HfNb5N6 in P-6m2, O replacing N (ON) (site 3 of 3), dopant: O, 16.7% by TPSS => density of electronic states g(E) within roughly 0.4 eV on either side of the Fermi level 0.266 states/eV per atom
MoO3-II in P21/m by rev-vdW-DF2 => cell length a 3.902 angstrom, cell length b 3.703 angstrom, c lattice constant 7.256 angstrom [expt.: a = 3.954, b = 3.687, c = 7.095 Å (on the paper's own axes)]